Computed values

At the r²SCAN level, orthorhombic Ti2TaRh6Pt3 (space group Pmm2, #25) shows a formation energy from the elements of -0.78 eV per atom.

According to mBJ, HfZr2TiO8 (space group I-42m) (+3% uniaxial strain along [100], other dimensions held) has an electron effective mass of 3.62 m0.

At the GGA-PBE level, orthorhombic Ir2PtCuAl8 (space group C222, #21) shows a density of states within about 0.4 eV of the Fermi energy of 0.422 states/eV per atom.

At the GGA-PBE level, tetragonal Li2FeTe2 (space group P-4m2, #115) (ferromagnetic) shows a net magnetic moment μ of 0.80 μ_B/atom.

At the r²SCAN level, Nb3Mo3C4 (space group P4mm) (+0.8% biaxial strain in the (001) plane) shows a cell volume per atom of 12.4 Å³ per atom.

According to GGA-PBE, MoAl2 (space group I41/amd) (-1% biaxial strain in the (001) plane) has a density of states within about 0.4 eV of the Fermi energy of 0.775 states/eV per atom, an energy difference ΔE with respect to the unstrained lattice of 1.200 meV per atom and a direction-averaged in-plane stress σip (positive for tension) of -1.379 GPa.

At the GGA-PBEsol level, zinc-blende SiGe (biaxially strained by -2.25% in the (001) plane) shows a cell volume per atom of 20.9 Å³ per atom.

According to PBEsol+D3, LiBeBi (space group P63/mmc) (remark: doubtful) has a hole eff. mass (directional harmonic avg.) of 0.189 m0.

According to AM05, tetragonal FeCl2 (iron(II) chloride) (space group P4_2/mnm, #136) (remark: not the ground state) has a calculated E_gap of 0.00 eV.

At the GGA-PBEsol level, rhombohedral CuAlTi2O6 (space group R3, #146) shows an elastic tensor component C33 of 303.9 GPa, an elastic tensor component C44 of 72.50 GPa, a νH of 0.328, a longitudinal wave velocity of the polycrystalline aggregate of 8.098 km/s, a speed of sound (shear waves, polycrystal) of 4.099 km/s and a θD from elastic constants of 641.4 K.

According to SCAN, trigonal Mo2Ru3 (space group P-3m1, #164) has a density of states within about 0.2 eV of the Fermi energy of 0.914 states/eV per atom.

According to GGA-PBEsol, an atomically thin sheet of CdTiCl6 (under an in-plane biaxial strain of +1.6%) has a frequency of the lowest Γ-point optical mode (negative values denote imaginary frequencies) of 37.75 cm-1.

According to r2SCANh, tetragonal Hg4MgSeTe4 (space group I-4, #82) has a calculated direct band gap of 0.504 eV.

At the rev-vdW-DF2 level, tetragonal BaGeBr4 (space group P4/nmm, #129) shows a hole eff. mass (directional harmonic avg.) of 0.922 m0.

At the rSCAN level, hexagonal RuIr (space group P-6m2, #187) shows a density of states within about 0.2 eV of the Fermi energy of 0.906 states/eV per atom and a ⟨vF⟩ of 5.411 10⁵ m/s.

At the r²SCAN level, CsCl-type ruthenium aluminide (with the lattice vectors of RuSi) shows a density of states within about 0.2 eV of the Fermi energy of 0.685 states/eV per atom, a ⟨vF⟩ of 6.293 10⁵ m/s, a Voigt–Reuss–Hill shear modulus of 146.1 GPa, a modulus of elasticity (Hill average) of 376.9 GPa, an elastic tensor component C11 of 453.8 GPa and an elastic tensor component C12 of 220.5 GPa. Measurements on unstrained RuAl (Pm-3m) find a shear modulus of 106 GPa (polycrystal, experimental column of Table 8) and a Young's modulus of 271 GPa (polycrystal, experimental column of Table 8).

According to r²SCAN, Ba3V2P4O18 (space group P-1) has a maximum spin magnetic moment on a single atom of 0.000 μ_B.

At the GFN1-xTB (tight binding) level, IrCoNi2Si4 (space group Pm) (-2.4% biaxial strain in the (001) plane) (remark: doubtful: it relaxed to a cell whose proportions differ from the given one's by over 8%) shows an energy difference ΔE with respect to the unstrained lattice of 9.690 meV per atom and a direction-averaged in-plane stress σip (positive for tension) of -4.979 GPa.

At the GGA-PBEsol level, fluorite-type SrCl2 (space group Fm-3m) (-2% biaxial strain in the (001) plane) shows a hole eff. mass (directional harmonic avg.) of 0.955 m0, an energy difference ΔE with respect to the unstrained lattice of 5.908 meV per atom and a direction-averaged in-plane stress σip (positive for tension) of -1.747 GPa.

At the GW (G0W0 from PBE) level, orthorhombic Sn2SSe (space group Pmn2_1, #31) shows a calculated direct band gap of 1.113 eV.

At the PET-OMat-S (machine-learned potential) level, orthorhombic MgCdSeTe (space group Pmm2, #25) shows a cell volume per atom of 31.7 Å³ per atom.

At the PBE+D3(BJ) level, 2H-WSSe (space group P63mc) shows a hole eff. mass (directional harmonic avg.) of 0.707 m0.

At the MACE-MPA-0 (machine-learned potential) level, monoclinic Ga3Al3N5P (space group Cm, #8) (biaxially strained by +3% in the (001) plane) shows a cell volume per atom of 13.1 Å³ per atom.

At the GGA-PBEsol level, tetragonal Pb2ZrTiO6 (PZT 50/50) (space group I4mm, #107) (biaxially strained by +2% in the (100) plane) shows a cell volume per atom of 13.7 Å³ per atom.